r²SCAN0 gives orthorhombic PbVO$_{3}$Cl (Pnma) (geometry: r2SCAN-rVV10) a calculated least direct gap of 4.25 eV. Experiment gives PbVO3Cl (Pnma) a band gap of 2.25 eV (powder, diffuse reflectance).

rev-vdW-DF2 predicts that orthorhombic KIn(TeO$_{3}$)$_{2}$ (Pnma) has a lattice constant a of 13.258 Å, a lattice constant b of 5.906 Å and a lattice constant c of 8.192 Å. In experiments on KIn(TeO3)2 (Pnma), a = 13.304, b = 5.834, c = 8.251 Å (298 K, diffraction, on the paper's own axes).

AM05 gives tetragonal sodium tetrahydroborate (P4$_{2}$/nmc) a lattice constant a of 4.349 Å and a lattice constant c of 5.897 Å. As measured, it has a = 4.332, c = 5.869 Å (10 K, neutron powder diffraction).

DFT-PBEsol predicts that B2 nickel titanium (Pm$\bar{3}$m) has a formation energy of -0.4 eV per atom. When it is measured, the formation enthalpy is -15.9 kcal/mol, or -0.345 eV/atom (CsCl type, 298 K).

DFT-HSE06 gives α-tellurium(IV) oxide (P4$_{1}$2$_{1}$2) a volume of 15 Å³ per atom. Measurements on it find a volume of 14.70 Å³/atom (diffraction).

DFT-HSE06 predicts that α-Bi2O2(SeO3) (Aem2) has a formation energy of -1.1 eV per atom. Experimentally, Bi2O2(SeO3) (Aem2) has a formation enthalpy of -902.5 kJ/mol (298.15 K, determinations scatter widely, none recommended, solution calorimetry).

DFT-r2SCAN gives tetragonal strontium dioxide (SrO$_{2}$) (I4/mmm) a formation energy of -2.1 eV per atom. Measurements on SrO2 (I4/mmm) find a formation enthalpy of -153.6 kcal/mol (298 K).

rev-vdW-DF2 predicts that hexagonal PbTaSe$_{2}$ (P$\bar{6}$m2) has a volume of 24 Å³ per atom. As measured, it has a volume of 23.96 Å³/atom (diffraction).

SCAN gives hexagonal vanadium disilicide a spin moment of V of 0.28 μB.

r²SCANh predicts that orthorhombic Cs$_{2}$Ba$_{3}$(P$_{2}$O$_{7}$)$_{2}$ (P2$_{1}$2$_{1}$2$_{1}$) (at the r2SCAN geometry) has a calculated band gap of 6.4 eV.

r²SCAN0 gives galena (lead sulphide) (remark: negative for an imaginary frequency, though too near zero to be told from a real one; without LO-TO splitting) a highest zone-center phonon frequency of -13 cm⁻¹. Experimentally, it has a highest zone-centre phonon of 65.04 cm⁻¹ (300 K, zone-centre TO phonon).

DFT-PBE predicts that Ni (Fm-3m) has a spin moment of Ni of 0.68 μB. As measured, Ni (Fm-3m) has an ordered moment of 0.6 μB (fcc, for Ni, 0 K, neutron diffraction).

PBE0 predicts that alamosite (lead(II) metasilicate) has a lattice constant a of 11.345 Å, a lattice constant b of 7.106 Å, a lattice constant c of 13.112 Å and a cell angle β of 119.87 degrees. As measured, it has a = 11.195, b = 7.037 Å (single crystal, single-crystal X-ray diffraction, on the paper's own axes).

r²SCAN+D4 predicts that cubic lithium iodide (LiI) (Fm$\bar{3}$m) has a formation energy of -1.4 eV per atom. Experimentally, LiI (Fm-3m) has a formation enthalpy of -64.6 kcal/mol (NaCl type, 298 K).

OFR2 gives tetragonal iron trigallide (FeGa$_{3}$) (P4$_{2}$/mnm) a calculated band gap of 0.5 eV.

optB88-vdW gives chalcopyrite ZnGeP2 (I-42d) (remark: without LO-TO splitting) a highest zone-center phonon frequency of 373 cm⁻¹. As measured, ZnGeP2 (I-42d) has a highest zone-centre phonon of 399 cm⁻¹ (optical phonon spectroscopy).